DFT results

Compound  Space group  System  experimental value  Theory  Remark  Volume [Å³/atom]
Ti3Hf3Al2C4  P-3m1  -  -  rev-vdW-DF2  -  14
rock-salt YN  Fm-3m  -  volume 14.65 Å³/atom (diffraction)  PET-OMat-S (machine-learned potential)  -  15
tetragonal perovskite lead titanate  -  -  volume 12.66 Å³/atom (90 K, diffraction)  PET-OMAD-S (machine-learned potential)  -  13
W2SSe3  P-3m1  -  -  GFN1-xTB (tight binding)  -  18
Pb2MoWO8  I-4  -1% uniaxial strain along [110]  -  PET-OMat-S (machine-learned potential)  -  16
antimony sulfobromide  Pnma  -2% biaxial strain in the (010) plane  unstrained SbSBr (Pnma): volume 26.01 Å³/atom (diffraction)  PBE+D3(BJ)  -  25
CdZn2O3  Imm2  -  -  SevenNet-l3i5 (machine-learned potential)  -  14
NbZrCN  P4/mmm  -1.5% uniaxial strain along [100]  -  MACE-MPA-0 (machine-learned potential)  -  12
InAlPAs  Pmm2  +1% uniaxial strain along [001]  -  PBEsol  -  24
Chevrel-phase Mo6SnS8  -  +1.6% biaxial strain in the (10-10) plane  unstrained Mo6SnS8 (R-3): volume 18.54 Å³/atom (diffraction)  PBEsol  -  18
ZrWO5  I4mm  -  -  PBE  -  20
Al6P4SbAs  Cm  -  -  GFN1-xTB (tight binding)  -  22
Pb2SnNbO6  P4/mmm  at 9 GPa  -  revPBE  -  14
LaTiAl2O6  I-42m  at 1.5 GPa  -  SevenNet-l3i5+D3(BJ) (machine-learned potential)  -  10
Mg2CdZn3O6  P3m1  -  -  MACE-MPA-0 (machine-learned potential)  -  11
CoNi3Si8  C2/m  -  -  vdW-DF-C09  -  13
NaCl-type indium monoselenide  -  -  -  PBE+D3(BJ)  -  25
CaF2-type nickel disilicide  -  -0.8% biaxial strain in the (110) plane  unstrained NiSi2 (Fm-3m): volume 13.17 Å³/atom (diffraction)  LDA  -  13
iron(II,III) oxide  Fd-3m  +0.8% biaxial strain in the (110) plane  unstrained Fe3O4 (Fd-3m): volume 10.56 Å³/atom (diffraction)  PBEsol  not the ground state  9
CuPt-ordered Ga2AsSb  R3m  -2% uniaxial strain along [1-100]  -  MACE-MPA-0 (machine-learned potential)  -  27
InGa4AlN6  P3m1  -3% uniaxial strain along [0001]  -  GFN1-xTB (tight binding)  -  13
Sn2Ge3SiN8  Pm  -  -  PBE  -  14
zinc-blende gallium arsenide  F-43m  -  volume 22.59 Å³/atom (diffraction)  PBE  -  24
In3As2Sb  P3m1  -  -  PET-OMat-S (machine-learned potential)  -  32